## WN₂H (space group P3m1)
rev-vdW-DF2 results
volume: 9.9 Å³/atom

## Ti₄Pd₃CaO₁₂ (space group I23)
r²SCAN results
volume: 10.5 Å³/atom
measured: Ti4Pd3CaO12 (Im-3): volume 10.54 Å³/atom (300 K, diffraction)

## RbO₂ (rubidium hyperoxide) (space group Immm)
HSE06+D3 results
volume: 19.4 Å³/atom
measured: RbO2 (I4/mmm): volume 21.23 Å³/atom (diffraction)

## SOF₇B (space group R3)
HSE06+D3 results
volume: 19.0 Å³/atom

## Hf(CN₂)₂ (hafnium carbodiimide) (space group Pbcn)
r2SCAN+rVV10 results
volume: 15.1 Å³/atom

## BeK₂Si₄ (space group Pmmn)
r²SCAN results
volume: 27.3 Å³/atom

## ordered Ga₀.₅Al₀.₅Sb (space group P4̄m2)
HSEsol results
volume: 28.4 Å³/atom

## SrZn(CN2)2 (space group Pnma)
r2SCAN+rVV10 results
volume: 14.3 Å³/atom

## Ni₆CuO₈ (space group Fm3̄m)
r²SCAN results
volume: 9.4 Å³/atom

## CdSb₂Br₂ (space group R3̄m)
r2SCAN+D4 results
volume: 32.9 Å³/atom

## ZnSiAs₂ (zinc silicon diarsenide) (space group P4̄2c)
r2SCAN+rVV10 results
volume: 21.2 Å³/atom

## Li12Al3Si4 (space group I-43d)
r²SCAN results
volume: 15.2 Å³/atom
measured: volume 15.76 Å³/atom (diffraction)

## BiSb (bismuth antimonide) (space group R3̄m)
r2SCAN+rVV10 results
volume: 33.2 Å³/atom

## CoFe₅B₂ (space group Pmn2₁)
r²SCAN results
volume: 9.8 Å³/atom

## Al₂Rh₃Mg (space group P4/mmm)
r²SCAN results
volume: 13.7 Å³/atom

## Sn₂W₃Ta₂ (space group I4/mmm)
r²SCAN results
volume: 19.5 Å³/atom

## MoTa (space group Cmmm)
r²SCAN results
volume: 16.6 Å³/atom

## WZn₃N₄ (space group P4̄3m)
r²SCAN results
volume: 12.1 Å³/atom

## CsMgF₃ (caesium magnesium fluoride) (space group P6₃/mmc)
HSE results
volume: 15.5 Å³/atom

## Al₄GeSiAs₄ (space group Pmn2₁)
HSE results
volume: 22.7 Å³/atom

## Cu₂LiO₃ (space group I4̄m2)
r²SCAN results
volume: 10.1 Å³/atom

## KHI₂ (space group C2/m)
r2SCANh results
volume: 41.0 Å³/atom

## Al₃Cu₂Dy (space group P6/mmm)
r²SCAN results
volume: 16.3 Å³/atom

## Ag3PTe4 (space group Pmn21)
HSE results
volume: 30.7 Å³/atom

## AuAgLa₂O₆ (space group P2/c)
r²SCAN results
volume: 15.4 Å³/atom

## Sn₂GaAgP₄ (space group I4̄)
r²SCAN results
volume: 23.4 Å³/atom

## WO₃ (tungstia) (space group P6₃cm)
HSE results
volume: 15.0 Å³/atom
measured: WO3 (P21/c): volume 13.24 Å³/atom (diffraction)

## CuHfSi (space group Pnma)
GGA-PBEsol results
volume: 14.8 Å³/atom

## CuAlTe₂ (copper aluminium ditelluride) (space group P4̄m2)
r²SCAN results
volume: 27.4 Å³/atom

## LiAl3 (space group I4/mmm)
r²SCAN results
volume: 16.1 Å³/atom

## Be₄CdTe₅ (space group I4̄m2)
r2SCAN+rVV10 results
volume: 24.6 Å³/atom

## Re₂C (space group P6₃/mmc)
r2SCAN+rVV10 results
volume: 11.6 Å³/atom